Computed values

r²SCAN predicts that anti-La2O3-type magnesium nitride has a lowest photon energy hν with α ≥ 10 μm⁻¹ of 3.700 eV, an optical reflectivity at a wavelength of 589 nm of 15.97 %, a refractive index at 589 nm of 2.331, an imaginary part of the refractive index at 589 nm of 0.000, a refractive index at 193 nm of 2.376 and an imaginary part of the refractive index at 193 nm of 0.976. When Mg3N2 (Ia-3) is measured, the refractive index is 2.3 (film, at 886 nm, spectroscopic ellipsometry).

HSE06 predicts that Rb2Sc2Sb2S (I4/mmm) (on the lattice of Rb2Sc2Bi2S) has a calculated VBM–CBM gap of 0.0 eV.

LAK gives cubic Ga₄P₃N (No. 221) (remark: doubtful) a N(E) within ~0.2 eV of EF of 0.447 states/eV per atom.

PBEsol predicts that monoclinic In₄AlN₂As₃ (No. 8) has a N(E) within ~0.2 eV of EF of 0.102 states/eV per atom.

r²SCAN predicts that orthorhombic Ag₂PdO₂ (No. 71) (ε_biax = -2% in the (010) plane) has an elastic strain energy of 5.763 meV per atom and a half-trace of the in-plane stress tensor (compression negative) of -3.368 GPa.

rev-vdW-DF2 predicts that monoclinic sulfur trioxide (No. 14) (-1% axial strain in the [001] direction) has a calculated minimum vertical band gap of 5.121 eV.

rev-vdW-DF2 predicts that trigonal ZnSiS (No. 156) has a bulk modulus B of 66 GPa.

OFR2 predicts that orthorhombic FeCo₂Ni₂Pt (No. 38) (Amm2 ordering, 71% unlike pairs) has a N(E) within ~0.4 eV of EF of 0.849 states/eV per atom, a spin polarization near EF of -56.52 % and a maximum atom-resolved spin moment of 2.883 μ_B.